Simulation summary

Compound & Space group & System & Method & Remark & Top optical phonon [cm⁻¹] & experimental value \\
\hline
CaCu2Si2N & I4/mmm & - & LDA & without LO-TO splitting & 1018 & - \\
FrScSe₂ & P6₃/mmc & - & SG4 & without LO-TO splitting & 281 & - \\
HfNbInAl & P4mm & - & HSEsol & without LO-TO splitting & 335 & - \\
MgAuZn₂Se₄ & I-42m & - & PBEsol & without LO-TO splitting & 286 & - \\
MgMoO₄ & Cmcm & - & PET-OMAD-S (machine-learned potential) & without LO-TO splitting & 945 & - \\
akimotoite (MgSiO₃) & - & +6.75% shear strain between [11-20] and [0001] & rigid-ion Morse (force field) & without LO-TO splitting & 930 & unstrained MgSiO3 (R-3): highest zone-centre phonon = 802 cm⁻¹ (powder, 293 K, Raman spectroscopy) \\
SrAu₂Te₂ & I4/mmm & - & LDA & without LO-TO splitting & 137 & - \\
KAlS2 & I-42d & - & r²SCAN & without LO-TO splitting & 454 & - \\
TaTi₂Mo₃ & P4/mmm & - & PET-MAD-S 1.6 (machine-learned potential) & without LO-TO splitting & 268 & - \\
PtSiS & Pca2₁ & - & PET-MAD-S 1.6 (machine-learned potential) & without LO-TO splitting & 434 & - \\
Be₂SSe & I-42d & - & PBEsol & without LO-TO splitting & 636 & - \\
CaS₂O₆ & R3 & - & HSE06+D3(BJ) & without LO-TO splitting & 1266 & - \\
WNi₃ & Pm-3n & - & HSE06 & without LO-TO splitting & 420 & - \\
FeAl & Pm-3m & - & HSE06 & without LO-TO splitting & 336 & - \\
pyrite-type SiAs₂ & - & - & PBEsol & without LO-TO splitting & 317 & - \\
AlSeCl₇ & P1 & at 2 GPa & MACE-MPA-0+D3(BJ) (machine-learned potential) & without LO-TO splitting & 509 & - \\